First-principles data

[HSE06] InGaS3 (#169): theoretical largest gap near E_F = 3.248 eV, theoretical ε(lowest unoccupied) − ε(highest occupied) = 3.248 eV; vs observed: band gap = 2.73 eV (imaging spectroscopic ellipsometry)
[HSE12s] pentacopper silicide(10-10) surface (#189), slab thickness = 7.6 Å (remark: doubtful: it includes the strain energy of another functional's geometry): E_surf = 1.3 J/m2
[BEEF-vdW] ScZrCu4Ga2 (P-6m2), (11-20) surface, 8.3 Å film: theoretical energy band gap = 0.0 eV
[HSE06] calcium fluorotitanate (#225): theoretical lowest direct band-gap energy E_dir = 7.133 eV
[HSE06] CaIrGa3 (I4mm), (100) surface, 4.2 Å film (remark: doubtful: it includes the strain energy of another functional's geometry): E_surf = 1.0 J/m2
[optB88-vdW] Ta2W2MoS10 (Cm), sheet, 2 layers: DOS within ~0.2 eV of E_F = 0.254 states/eV per atom
[HSE06] Li4OBr2 (#139): theoretical energy band gap = 6.0 eV
[r2SCAN+rVV10] PtSnNb2S8 (#6), 2D sheet, 2L: electron work function = 6.0 eV